With r2SCAN+D4, we obtain for Bi1 Cl3 Li4 S2 in R-3m an atomic volume of 18.8 Å^3/atom.
Calculations on Ir2 Ni1 Os2 in I4/mmm with r2SCAN meta-GGA yield an atomic volume of 13.5 Å^3/atom.
Calculations on Al1 Cu3 Li2 in P4/mmm with r2SCAN meta-GGA yield an atomic volume of 12.5 Å^3/atom.
With r2SCAN meta-GGA, we obtain for Li2AlF5 in P-3 an atomic volume of 9.3 Å^3/atom.
Calculations on orthorhombic aluminum tungstate with HSE06 hybrid DFT yield an atomic volume of 15.6 Å^3/atom.
Calculations on H11 Mg2 Ta7 in C2 with r2SCAN meta-GGA yield an atomic volume of 9.5 Å^3/atom.
Calculations on Mg3 N3 Sm1 in R3m with r2SCAN meta-GGA yield an atomic volume of 13.6 Å^3/atom.
Calculations on Ba4 Cr1 O12 Os1 Tc2 in P4/mmm with r2SCAN+U yield an atomic volume of 12.9 Å^3/atom.
Calculations on InAs (indium(III) arsenide) in I-4m2 with DFT (PBE) yield an atomic volume of 23.4 Å^3/atom. In experiments on InAs (F-43m), the volume is 27.79 Å³/atom (diffraction).
Calculations on Hf(SeO3)2 (hafnium selenite) in P-3 with r2SCAN+rVV10 yield an atomic volume of 14.9 Å^3/atom.
Calculations on F8 In1 Na1 Ni2 in C2/m with r2SCAN+U yield an atomic volume of 13.0 Å^3/atom.
With r2SCAN+rVV10, we obtain for Ba2 Cl2 Cu1 O2 in P21/m an atomic volume of 22.1 Å^3/atom.
With r2SCAN+U, we obtain for Cr3(PO4)2 (chromous phosphate) in C2 an atomic volume of 11.4 Å^3/atom.
Calculations on Mn1 O5 V2 in C2/c with r2SCAN+U yield an atomic volume of 12.4 Å^3/atom.
Calculations on Lu2O3 (lutetia) in C2/m with DFT (PBE) yield an atomic volume of 15.5 Å^3/atom. In experiments on Lu2O3 (I213), the volume is 13.94 Å³/atom (diffraction).
With r2SCAN+rVV10, we obtain for Ag1 S2 Ta1 in P63/mmc an atomic volume of 18.6 Å^3/atom.
With HSEsol, we obtain for Cs2MoCl4 in P4/mmm an atomic volume of 36.2 Å^3/atom.
With r2SCAN+rVV10, we obtain for simple hexagonal Si in P6/mmm an atomic volume of 14.9 Å^3/atom. In experiments on Si (Fd-3m), the volume is 20.02 Å³/atom (diffraction).
With r2SCAN+U, we obtain for Co3 Fe1 K4 O8 in P-4 an atomic volume of 15.0 Å^3/atom.
Calculations on UO2(OH)2·H2O in P21/m with r2SCAN+rVV10 yield an atomic volume of 11.2 Å^3/atom.
With r2SCAN+U, we obtain for Ag1 F16 Hg1 Mo2 in P-1 an atomic volume of 16.1 Å^3/atom.
With r2SCAN+rVV10, we obtain for Co2Mn2O5(OH)3 in Pm an atomic volume of 7.6 Å^3/atom.
With r2SCAN meta-GGA, we obtain for Zr5Rh2In4 in Pbam an atomic volume of 20.6 Å^3/atom. Experiment gives it a volume of 20.23 Å³/atom (diffraction).
With r2SCAN meta-GGA, we obtain for ordered ZnSn0.5Ge0.5N2 in P-42m an atomic volume of 12.3 Å^3/atom.